YRuRhSn (#216) was studied in r2SCAN, where its cell volume per atom equals 18 A^3/atom.

ScAg<sub>5</sub> (#216) was studied in r2SCAN, where its cell volume per atom equals 19 A^3/atom.

Within HSE06, Ag3CdHg2P3S12 (C2) is found to have a cell volume per atom of 25 A^3/atom.

AgInSO (#10) was studied in PBE0, where its cell volume per atom equals 18 A^3/atom.

Pd<sub>2</sub>CuIn (#156) was studied in r2SCAN, where its cell volume per atom equals 16 A^3/atom.

Within r2SCAN, Ta<sub>4</sub>Ga<sub>2</sub>N (#55) is found to have a cell volume per atom of 15 A^3/atom.

V7CrC4O4 (Cm) was studied in SevenNet-l3i5 (machine-learned potential), where its cell volume per atom equals 10 A^3/atom.

Sr<sub>3</sub>RuO<sub>5</sub> (#71) was studied in SevenNet-0 (machine-learned potential), where its cell volume per atom equals 15 A^3/atom.

Y<sub>6</sub>As<sub>4</sub>PBi (#12) was studied in PBEsol, where its cell volume per atom equals 24 A^3/atom.

Within rev-vdW-DF2, Sc2AlInSe6 (Cm) is found to have a cell volume per atom of 25 A^3/atom.

PbBPO<sub>5</sub> (lead borophosphate) (#154) was studied in HSE06, where its cell volume per atom equals 12 A^3/atom. Experiment gives it a volume of 11.55 Å³/atom (diffraction).

PuMn<sub>2</sub>Si<sub>2</sub> (#139) was studied in CHGNet 0.3.0 (machine-learned potential), where its cell volume per atom equals 15 A^3/atom.